UBe13 [Fm-3c] by DFT-r2SCAN → computed E_gap 0.00 eV; vs observed: band gap 0 eV (a metal, no gap)